1. HeCs₂SiF₆ (space group No. 225): r²SCAN0 theoretical VBM–CBM gap 11.33 eV
2. intermetallic ScAu₂In (space group No. 225): PBE theoretical VBM–CBM gap 0.00 eV
3. rubidium sodium yttrium chloride (Rb₂NaYCl₆) (space group No. 225): HSE06 theoretical VBM–CBM gap 6.50 eV
4. Na₃BS₃ (space group No. 9): PBE theoretical VBM–CBM gap 2.65 eV
5. HgCr2S4 (space group Fd-3m): PBE theoretical VBM–CBM gap 0.00 eV; vs measured: optical gap = 1.4 eV (optical absorption edge)
6. rubidium silver carbide (RbAgC₂) (space group No. 187): DD-RSH-CAM with spin-orbit coupling theoretical VBM–CBM gap 5.87 eV
7. FeCo2Ir2 (space group I4/mmm): r2SCAN theoretical VBM–CBM gap 0.00 eV
8. potassium lanthanum sulfide (KLaS₂) (space group No. 166): r²SCAN+rVV10 theoretical VBM–CBM gap 2.95 eV; vs measured: KLaS2 (R-3m): optical gap = 3.82 eV (at room temperature, from the photoluminescence excitation spectrum, on a lightly Eu-doped single crystal)
9. NaCr4O2N3 (space group R-3m): r2SCAN theoretical VBM–CBM gap 1.27 eV
10. Ca(N₃)₂ (space group No. 227): HSE06 theoretical VBM–CBM gap 5.57 eV
11. strontium gold thorium oxide (SrAu₂ThO₄) (space group No. 10): HSE06 theoretical VBM–CBM gap 3.42 eV
12. lanthanum thulium oxide (La₂Tm₄O₉) (space group No. 148): HSE06 (remark: 4f levels left out) theoretical VBM–CBM gap 4.88 eV
13. Ga(BH₄)Cl₂ (space group No. 11): r²SCAN+D4 theoretical VBM–CBM gap 5.51 eV
14. Be₂BO₂(BO₃) (space group No. 46): r2SCAN theoretical VBM–CBM gap 6.07 eV
15. lanthanum yttrium selenide (La₂Y₄Se₁₁) (space group No. 6): HSE06 theoretical VBM–CBM gap 0.77 eV
16. CdZnNCl (space group No. 62): r2SCAN theoretical VBM–CBM gap 1.98 eV
17. calcium thorium telluride (CaThTe₂) (space group No. 194): HSEsol theoretical VBM–CBM gap 0.12 eV
18. Bi2MnFeO6 (space group Cm): r²SCAN+U+rVV10 theoretical VBM–CBM gap 0.97 eV
19. TlI-type SnS: optB86b-vdW theoretical VBM–CBM gap 0.30 eV; vs measured: SnS (Pnma): band gap = 1.06 eV (single crystal, XPS and inverse photoemission)
20. lithium calcium magnesium nitride (Li₂CaMgN₂) (space group No. 122): r2SCAN theoretical VBM–CBM gap 2.82 eV
21. silver strontium tin selenide (Ag₂SrSnSe₄) (space group No. 23): HSE06 theoretical VBM–CBM gap 0.72 eV
22. intermetallic Gd₅TiCo₂ (space group No. 140): PBE theoretical VBM–CBM gap 0.00 eV
23. Cs2BaSrBi2 (space group P4/nmm): HSE06 theoretical VBM–CBM gap 1.14 eV
24. Tl2Cu2ZrS4 (space group P42/mcm): r²SCAN+rVV10 theoretical VBM–CBM gap 1.33 eV